With DFT-PBE, we obtain for cubic B2 O3 (space group I213) a ρ of 1.41 g/cm3 and a cohesion energy of 6.74 eV per atom. When B2 O3 (amorphous) is measured, the density is 1812 kg/m³ (298 K). When B2 O3 (phase not stated) is measured, the cohesive energy is 748.81 kcal/mol (single crystal, 0 K). Calculations on orthorhombic Cs1 Cu1 Hf1 S1 Te2 (space group Cmcm) with r2SCAN+rVV10 yield a volume per atom of 28.3 Å3/atom. With DFT-PBE, we obtain for cubic Ca2 H1 N1 (space group Fd-3m) a ρ of 2.45 g/cm3 and a cohesion energy of 3.63 eV per atom. Calculations on hexagonal Cu1 K1 P1 (space group P63/mmc) with r2SCAN+rVV10 yield a volume per atom of 22.2 Å3/atom. With DFT-r2SCAN, we obtain for monoclinic O5 Pt1 Rh2 (space group C2/c) a compression modulus of 216 GPa. With an optimally tuned hybrid (PBE-based), we obtain for trigonal Li2 O7 Pd3 (space group P3) a tuned short-range Fock exchange fraction α of 18.4 % and a second central moment of the Wannier function used in the tuning procedure of 0.83 Å². Calculations on orthorhombic Ge1 Mg1 Ni1 (space group Pnma) with the RPA on formation and cohesion (on PBEsol's orbitals) yield a formation energy in the random phase approximation of -0.37 eV per atom. With DFT-HSE06, we obtain for BaCoS2 (space group Cmcm) a volume per atom of 24.4 Å3/atom. Measurements on BaCoS2 (Cmme) find a volume of 23.37 Å³/atom (diffraction). Calculations on trigonal Cu1 Mg1 P2 Sc1 (space group P3m1) with DFT-r2SCAN yield a ρ of 3.68 g/cm3, a cohesion energy of 4.24 eV per atom and a density of states at the Fermi level of 0.04 per eV per atom. Calculations on orthorhombic Ba2 In1 N1 O2 (space group Cmc21) with r2SCAN+rVV10 yield a volume per atom of 21.5 Å3/atom. With an optimally tuned hybrid (PBE-based), we obtain for tetragonal Al2 Mg1 Te4 (space group P-42m) a tuned short-range Fock exchange fraction α of 37.4 % and a second central moment of the Wannier function used in the tuning procedure of 2.85 Å². Calculations on tetragonal Cl2 Tl1 (space group P4/nbm) with r2SCAN+rVV10 yield a ρ of 5.01 g/cm3, an E_hull (compound itself excluded from the hull) of 13 meV per atom and a cohesion energy of 2.70 eV per atom. When Cl2 Tl1 (scheelite type, I41/a) is measured, the density is 4.64 g/cm³. Calculations on cubic Co1 Cr4 Li1 O8 (space group F-43m) with r2SCAN+U (remark: the magnetic order is undecided) yield a site magnetic moment (max.) of 2.49 Bohr magnetons, a J_s of 0.16 T and an E(lowest non-FM order) − E(FM) of -22 meV per magnetic atom. Calculations on tetragonal Br6 Cs2 Cu1 In1 (space group P4/mmm) with HSEsol yield a total magnetic moment per atom of 0.00 μ_B/atom. Calculations on monoclinic Al1 Li1 O4 Si1 (space group Pc) with DD-r2SCANH yield a calculated energy gap of 9.64 eV. Calculations on hexagonal Bi2 Mn1 Zr6 (space group P-62m) with DFT-r2SCAN yield a total magnetic moment per atom of 0.00 μ_B/atom. Calculations on CsPt2O3 (space group P-3m1) with r2SCAN+rVV10 yield a min ω_opt(Γ) of 38 1/cm and a highest optical phonon frequency for q → 0 including the nonanalytic term of 611 1/cm. Calculations on tetragonal F3 Pb1 (space group P42/mcm) with DFT-r2SCAN yield a ρ of 6.91 g/cm3 and a cohesion energy of 3.66 eV per atom. Calculations on Ca3Fe2O5 (space group P1) with r2SCAN+U yield a volume per atom of 12.3 Å3/atom. With r2SCAN+rVV10, we obtain for Ca8Mn2Se3S7 (space group R-3m) a ρ of 3.29 g/cm3, an E_hull (compound itself excluded from the hull) of 22 meV per atom and a cohesion energy of 4.86 eV per atom. With r2SCAN+U, we obtain for Na2WTcO6 (space group P21/c) a calculated minimum direct energy gap of 0.62 eV. Calculations on GdAlO3 perovskite with r2SCAN+rVV10 yield a ρ of 7.50 g/cm3, an E_hull (compound itself excluded from the hull) of -40 meV per atom and a cohesion energy of 6.97 eV per atom. In experiments on it, the density is 7.44 g/cm³ (perovskite). Calculations on cubic Ac3 Fe4 La1 O12 (space group Im-3) (double counting: following, kelvin: 600) with PBEsol+DMFT at 600 K, paramagnetic yield a charge gap of the paramagnetic DMFT solution of 2.3 eV, a DMFT long-time local moment along one axis in the paramagnetic state, maximum over sites of 4.6 Bohr magnetons and a maximum instantaneous local moment along a single axis (DMFT) of 4.64 Bohr magnetons. Calculations on monoclinic O6 Pb2 Tc1 Ti1 (space group Pc) with r2SCAN, at 0 K, by one route yield a spontaneous polarization of 41.3 μC/cm2.